Compound & Symmetry & Case & Functional & Remark & Result & expt. \\
\hline
wurtzite boron phosphide & P6$_{3}$mc & - & HSE06+D3(BJ) & - & computed lowest direct bandgap 3.635 eV & BP (F-43m): smallest direct gap 4.25 eV (film, photo- and electroreflectance) \\
NbW3S7Se & P3m1 & - & r²SCAN+D3(BJ) & - & lattice parameter a 3.222 Å; unit cell dimension c 24.79 Å & - \\
MgZnSi$_{2}$O$_{6}$ & R3 & - & DFT-LDA & - & CBM effective mass 0.36 m_0 & - \\
Au & Im-3m & (110) surface, 9.2 Å film & DFT (PBEsol) & - & E$_{vac}$ − E$_{F}$ 5.26 eV & Au (fcc, Fm-3m): work function 5.37 eV ((110) face) \\
zinc-blende gallium phosphide & F$\bar{4}$3m & (110) surface, thickness t = 7.8 Å & DFT (PBE) & - & conduction band minimum below the vacuum level 4.08 eV & electron affinity 3.45 eV (single crystal, (110) face, cleaved surface, approximate preliminary value, photoemission) \\
Rb$_{2}$K$_{2}$OBr$_{2}$ & Imm2 & barium at the potassium position (Ba$_\text{K}$) (6-fold site), 10% Ba-doped & DFT (PBE) & doubtful & average distance from the dopant site to its nearest neighbor 2.329 Å & - \\
ordered Sn$_{0.5}$Si$_{2.5}$N$_{4}$ & Pm & oxygen at the nitrogen position (O$_\text{N}$) (site 6 of 8), site fraction 1/16 & r2SCAN meta-GGA & - & cell spin magnetic moment 1 μ_B; maximum local spin moment 0.195 μ_B & - \\
Fe2NiO3 & I4/mmm & (001) surface, 13.0 Å film & DFT (PBE) & - & mean distance to the closest neighbouring atom 2.083 Å; geometric slab thickness excluding atomic radii 11.18 Å; smallest interatomic separation 2.014 Å & - \\
marcasite-type ruthenium diarsenide & Pnnm & (010) surface, thickness t = 15.4 Å & DFT (PBE) & doubtful: it includes the strain energy of another functional's geometry & E$_{surf}$ 1.31 J m⁻² & - \\
Cd$_{3}$ZnS$_{2}$Se$_{2}$ & Cm & (010) surface, thickness t = 10.3 Å & DFT-LDA & - & E$_{vac}$ − E$_{VBM}$ 6.02 eV & - \\
Co-Cu compound CoCu & P2/m & (001) surface, thickness t = 22.3 Å & DFT (PBEsol) & - & E$_{vac}$ − E$_{F}$ 5.01 eV & - \\
ordered MgS$_{0.25}$Te$_{0.75}$ & P3m1 & bismuth at the tellurium position (Bi$_\text{Te}$) (site 2 of 3), site fraction 1/12 & DFT (PBE) & doubtful: the moment doesn't fit the electron count, so bands are partly filled on this k-mesh & computed maximum bandgap in the neighbourhood of the Fermi energy 0.818 eV; computed highest occupied to lowest unoccupied eigenvalue gap 0.000 eV & - \\
InI & Cmcm & sheet, 2 layers & HSE06@PBE & - & computed lowest direct bandgap 2.235 eV & - \\
Nb-Mo-Co compound NbMo$_{3}$Co$_{8}$ & P$\bar{4}$m2 & - & MACE-MPA-0 (machine-learned potential) & - & G$_{Hill}$ 83.39 GPa; aggregate Young's modulus Y (VRH) 220.5 GPa; maximum zone-centre vibrational frequency of the computational cell 301.9 cm^-1; formation energy referenced to the Fd$\bar{3}$m phases of NbCo$_{2}$ and MoCo$_{2}$ -6.517 meV/atom & - \\
ordered In$_{0.5}$Ga$_{0.5}$S & P$\bar{6}$m2 & neutral gallium-on-indium antisite (Ga$_\text{In}$), periodic cell with 32 atoms & HSE06@PBE & - & computed highest occupied to lowest unoccupied eigenvalue gap 1.827 eV & - \\
Ca$_{3}$SSe$_{2}$ & P$\bar{6}$m2 & (11$\bar{2}$0) surface, thickness t = 10.2 Å & r²SCAN+rVV10 & - & E$_{vac}$ − E$_{VBM}$ 4.85 eV & - \\
zinc sulfide & P3m1 & arsenic at the sulfur position (As$_\text{S}$), site fraction 1/18 & SevenNet-0 (machine-learned potential) & - & substitutional energy 1.96 eV & - \\
Al$_{3}$InSb$_{2}$As$_{2}$ & Pmm2 & neutral vacancy on the aluminum sublattice (V$_\text{Al}$) (site 3 of 3), periodic cell with 32 atoms & DFT (PBEsol) & doubtful & cell spin magnetic moment 0.399 μ_B; maximum local spin moment 0.034 μ_B & - \\
Au-Cu compound Au$_{4}$Cu & C2/m & (001) surface, thickness t = 11.7 Å & DFT (PBEsol) & - & electronic DOS in a window of about ±0.2 eV centered on the Fermi energy 0.321 states/eV per atom & - \\
indium monosulfide & P6$_{3}$/mmc & - & PBE0@PBE & doubtful: the k-mesh, or the interpolation on it, may be too coarse & computed lowest direct bandgap 2.242 eV & InS (Pnnm): smallest direct gap 2.44 eV (single crystal, 300 K, optical measurements) \\
CrSiTe3 & - & Fe substituting for Cr in a sheet, 1 in 6 & r2SCAN meta-GGA & - & conduction band minimum below the vacuum level 4.62 eV & - \\
InSbSeTe$_{2}$ & R3m & atomically thin sheet, N = 2 layers & PET-MAD-S 1.6+D3(BJ) (machine-learned potential) & - & energy of cleavage 0.39 J m⁻² & - \\
ordered Si$_{0.5}$Ge$_{0.5}$ & R$\bar{3}$m & phosphorus at the germanium position (P$_\text{Ge}$) (next to 4 Ge), site fraction 1/16 & PET-OMAD-S (machine-learned potential) & - & substitutional energy 0.35 eV & - \\
OsCoSb4 & P2/m & (110) surface, 5.6 Å film & DFT (PBE) & - & electronic DOS in a window of about ±0.2 eV centered on the Fermi energy 0.354 states/eV per atom & - \\